First-principles data

* ZrVSiGe (space group Pmm2): PET-OMat-S (machine-learned potential) volume 16 Å³/atom
* chalcopyrite copper gallium diselenide, under biaxial strain of -0.8% in the (001) plane: SevenNet-0 (machine-learned potential) volume 22 Å³/atom; vs measured: unstrained CuGaSe2 (I-42d): volume = 21.76 Å³/atom (293 K, diffraction)
* Sc3GaN4 (space group P-6m2): PBEsol volume 13 Å³/atom
* In₃GaAl₂N₆ (space group P3m1), under biaxial strain of +1% in the (101̄0) plane: r2SCAN volume 13 Å³/atom